Simulation summary

crystal  space group  system  theory  remark  result  experimental value
Ni5Au2Sb  #139  -  r2SCAN meta-GGA  -  density of states within about 0.2 eV of the Fermi level 0.705 states/eV per atom; shear modulus (Hill average) 50.94 GPa; Young's modulus (Hill average) 139.9 GPa; elastic constant C11 257.6 GPa; elastic constant C12 123.1 GPa; elastic constant C13 173.8 GPa  -
HfAg8  #139  -  vdW-DF-cx  -  density of states within about 0.2 eV of the Fermi level 0.553 states/eV per atom  -
MnCo  #123  -  HSE06 hybrid DFT  not the ground state; doubtful  density of states within about 0.2 eV of the Fermi level 0.522 states/eV per atom; spin polarisation near the Fermi level -12.33 %; largest spin moment on one atom 2.925 μB  -
HfAl4C5  #166  -  GGA-PBEsol  -  density of states within about 0.2 eV of the Fermi level 0.431 states/eV per atom  -
CaAg2Si2  #139  +2.4% biaxial strain in the (100) plane  rVV10  -  density of states within about 0.2 eV of the Fermi level 0.299 states/eV per atom  -
Mn2FeCoC4  #82  -3.6% uniaxial strain along [001]  HSE06 hybrid DFT  -  density of states within about 0.2 eV of the Fermi level 0.243 states/eV per atom; spin polarisation near the Fermi level 16.11 %; largest spin moment on one atom 2.831 μB  -
ZrPd5Ga  #123  +2% uniaxial strain along [001]  HISS  -  density of states within about 0.2 eV of the Fermi level 0.138 states/eV per atom; energy relative to the unstrained cell 3.159 meV/atom; uniaxial stress, positive in tension 2.988 GPa  -
rutile-type iridium dioxide  -  +1.12% shear strain between [100] and [001]  mBEEF  -  density of states within about 0.2 eV of the Fermi level 0.476 states/eV per atom; energy relative to the unstrained cell 0.513 meV/atom; shear stress 1.412 GPa  -
LaCoZn3  #221  at 15 GPa  mTASK  -  density of states within about 0.2 eV of the Fermi level 0.501 states/eV per atom  -
ordered Cd2PdGa0.5Al0.5  #187  -2.4% biaxial strain in the (0001) plane  HSE06 hybrid DFT  -  density of states within about 0.2 eV of the Fermi level 0.168 states/eV per atom  -
Cs2KTiF6  Fm-3m  -  DFT-LDA  doubtful: the average over energy may be far from the value at the Fermi level itself, and can even change the other way  density of states within about 0.2 eV of the Fermi level 0.820 states/eV per atom  -
Ta5W4Ni  #123  -  N12  -  density of states within about 0.2 eV of the Fermi level 0.862 states/eV per atom  -
ordered Hf1.5Zr0.5P2O  #38  -  r2SCAN meta-GGA  -  density of states within about 0.2 eV of the Fermi level 0.135 states/eV per atom  -
L1₁-ordered PtCu  -  -  r2SCAN meta-GGA  -  density of states within about 0.2 eV of the Fermi level 0.389 states/eV per atom; mean Fermi velocity 7.999 10⁵ m/s; shear modulus (Hill average) 84.27 GPa; Young's modulus (Hill average) 224.1 GPa; elastic constant C11 382.9 GPa; elastic constant C12 153.0 GPa  -
Ta2RuGe2  #127  on the lattice of Hf2RuGe2  HSE12  -  density of states within about 0.2 eV of the Fermi level 0.195 states/eV per atom  -
Cr5Te4  #87  -  GGA-PBEsol  -  density of states within about 0.2 eV of the Fermi level 0.760 states/eV per atom; spin polarisation near the Fermi level 14.23 %; largest spin moment on one atom 0.186 μB  -
AgSc2CSn  #123  on the lattice of MgSc2CSn  WC  -  density of states within about 0.2 eV of the Fermi level 0.418 states/eV per atom  -
Pb2TiBiSe6  R-3  -  revTPSS  -  density of states within about 0.2 eV of the Fermi level 0.528 states/eV per atom  -
Ti6CoS2  P-62m  -  DFT-LDA  -  density of states within about 0.2 eV of the Fermi level 0.725 states/eV per atom  -
UCu2Si2  #129  -  GGA-PBEsol  -  density of states within about 0.2 eV of the Fermi level 1.557 states/eV per atom; spin polarisation near the Fermi level 77.66 %; largest spin moment on one atom 1.890 μB  UCu2Si2 (I4/mmm): ordered moment = 2 μB (for U, neutron powder diffraction)
VPt3  Pm-3m  at 6 GPa  DFT-LDA  -  density of states within about 0.2 eV of the Fermi level 1.053 states/eV per atom; mean Fermi velocity 2.533 10⁵ m/s; spin polarisation near the Fermi level 74.13 %; largest spin moment on one atom 1.246 μB  VPt3 (phase not stated) at ambient pressure: ordered moment = 1 μB (for V, 1.7 K, atomically ordered)
Co3PtGe4  C2/m  -  DFT-LDA  -  density of states within about 0.2 eV of the Fermi level 0.498 states/eV per atom  -
ruthenium(IV) oxide (RuO2)  #12  -  WC  -  density of states within about 0.2 eV of the Fermi level 0.547 states/eV per atom  -
AgAl2S4  #111  +1.5% biaxial strain in the (001) plane, other dimensions held  optB88-vdW  -  density of states within about 0.2 eV of the Fermi level 0.641 states/eV per atom; energy relative to the unstrained cell 3.597 meV/atom; mean in-plane stress, positive in tension 1.578 GPa  -
ordered Ta0.5Nb1.5CoSi2  #5  -  GGA-PBEsol  -  density of states within about 0.2 eV of the Fermi level 0.627 states/eV per atom; shear modulus (Hill average) 138.0 GPa; Young's modulus (Hill average) 344.1 GPa; Poisson's ratio (Hill average) 0.246; longitudinal speed of sound in a polycrystal 7.036 km/s; transverse speed of sound in a polycrystal 4.082 km/s  -
VNi3Se4  #111  +2% biaxial strain in the (001) plane  optB88-vdW  -  density of states within about 0.2 eV of the Fermi level 1.069 states/eV per atom  -
WMn2Zn  #123  -  PBEsol+SOC  -  density of states within about 0.2 eV of the Fermi level 0.926 states/eV per atom; largest spin moment on one atom 1.093 μB; largest orbital moment on one atom, in size 0.042 μB  -
V4W5  #12  -  AM05  -  density of states within about 0.2 eV of the Fermi level 0.730 states/eV per atom  -
Ni3Ag2In  #5  at 20 GPa  HSE06 hybrid DFT  -  density of states within about 0.2 eV of the Fermi level 0.351 states/eV per atom  -
Pt3Al5  #65  on the lattice of Pt3Cu5  HISS  -  density of states within about 0.2 eV of the Fermi level 0.173 states/eV per atom  -
Ru2NiCu5  #12  at 10 GPa  r2SCAN meta-GGA  -  density of states within about 0.2 eV of the Fermi level 0.764 states/eV per atom  -
Ir7Al3  C2/m  -1% biaxial strain in the (010) plane  MS-PBEl  -  density of states within about 0.2 eV of the Fermi level 0.481 states/eV per atom  -